Simulation summary

[PBE+D3] InYBa₂Te₅ in Cmc2₁: average volume per atom = 35.2 Å³ per atom [expt.: volume 35.49 Å³/atom (153 K, diffraction)]
[SCAN] hexagonal sodium antimonide: average volume per atom = 28.8 Å³ per atom [expt.: volume 29.48 Å³/atom (diffraction)]
[BEEF-vdW] rock salt hafnium carbide in Fm3̄m: average volume per atom = 12.6 Å³ per atom
[PET-OMATPES (a learned potential that was trained on r2SCAN), at its own relaxed structure and not DFT's] Cr7C3 in Pnma: average volume per atom = 9.2 Å³ per atom [expt.: volume 9.63 Å³/atom (diffraction)]
[PBE+D3] alpha-arsenic telluride: average volume per atom = 27.5 Å³ per atom [expt.: volume 28.45 Å³/atom (diffraction)]
[r2SCANh] Yb2Ti2O7 in Fd-3m: average volume per atom = 11.3 Å³ per atom [expt.: volume 11.68 Å³/atom (diffraction)]
[AM05] InKSe₂ in C2/c: average volume per atom = 32.4 Å³ per atom [expt.: volume 31.17 Å³/atom (diffraction)]
[MS2] antifluorite potassium telluride: average volume per atom = 45.3 Å³ per atom [expt.: volume 45.15 Å³/atom (diffraction)]